How well do first-principles methods describe K3ReO2(CN)4 (P-1)?

### Volume
| source | value | notes |
|---|---|---|
| experiment | 19.21 Å³/atom | diffraction |
| experiment | 19.01 Å³/atom | diffraction |
| r2SCAN+rVV10 | 18.52 Å³/atom | calculated |
| r2SCAN | 19.15 Å³/atom | calculated |